Calculations on B2 CoSi with r2SCAN yield a largest atomic moment of 0.97 μB, a magnetisation of 0.51 T, a size of the spin polarisation at Fermi level of 41 % and a lead of parallel spins over the best other order of 61 meV per magnetic atom.
With HSE06, we obtain for Gd₇BiNi₈O₁₆ [C2/m] (remark: the magnetic order is undecided) a largest atomic moment of 6.88 μB, a magnetisation of 0.16 T and a lead of parallel spins over the best other order of -6 meV per magnetic atom.
With r2SCAN, we obtain for Mn₃FeAl₄ [P4/mmm] a largest atomic moment of 3.15 μB, a magnetisation of 0.06 T, a size of the spin polarisation at Fermi level of 18 % and a lead of parallel spins over the best other order of -39 meV per magnetic atom.
Calculations on Cu12OsO4(PO4)3 [Cm] with r2SCANh yield a largest atomic moment of 0.38 μB, a magnetisation of 0.00 T and a lead of parallel spins over the best other order of -3 meV per magnetic atom.
When AgFe2Mo3O12 (P-1) is measured, the ordered moment is 4.62 μB (triclinic, alpha-NaFe2(MoO4)3 type, for Fe, 5 K, neutron powder diffraction). With r2SCAN+U, we obtain for AgFe₂Mo₃O₁₂ [P1̄] a largest atomic moment of 4.01 μB, a magnetisation of 0.00 T and a lead of parallel spins over the best other order of -3 meV per magnetic atom.
With r2SCAN, we obtain for Ru₅In₂Ga₉ [I4/mmm] (remark: the magnetic order is undecided) a largest atomic moment of 0.39 μB, a magnetisation of 0.02 T, a size of the spin polarisation at Fermi level of 52 % and a lead of parallel spins over the best other order of 2 meV per magnetic atom.
Calculations on HfTi2P [P42/n] with r2SCAN yield a largest atomic moment of 0.46 μB, a magnetisation of 0.00 T, a size of the spin polarisation at Fermi level of 0.00 % and a lead of parallel spins over the best other order of -13 meV per magnetic atom.
With r2SCAN+U, we obtain for Ca2FeAlO5 [Ima2] a largest atomic moment of 3.88 μB, a magnetisation of 0.00 T and a lead of parallel spins over the best other order of -222 meV per magnetic atom.
Calculations on Zr₃Co₈Cu [R3m] with r2SCAN yield a largest atomic moment of 1.59 μB, a magnetisation of 0.68 T, a size of the spin polarisation at Fermi level of 40 % and a lead of parallel spins over the best other order of 6.8 meV per magnetic atom.
With r2SCAN+rVV10, we obtain for Gd₂Ni₂Al [Immm] (remark: the magnetic order is undecided) a largest atomic moment of 7.13 μB, a magnetisation of 0.00 T, a size of the spin polarisation at Fermi level of 0.00 % and a lead of parallel spins over the best other order of -4 meV per magnetic atom.
With r2SCAN, we obtain for Mn₄FeGa [Cm] a largest atomic moment of 3.56 μB, a magnetisation of 0.00 T, a size of the spin polarisation at Fermi level of 0.00 % and a lead of parallel spins over the best other order of -84 meV per magnetic atom.
With r2SCAN+rVV10, we obtain for PdIn₇Se₂₀ [P1] a largest atomic moment of 0.32 μB, a magnetisation of 0.00 T and a lead of parallel spins over the best other order of -5 meV per magnetic atom.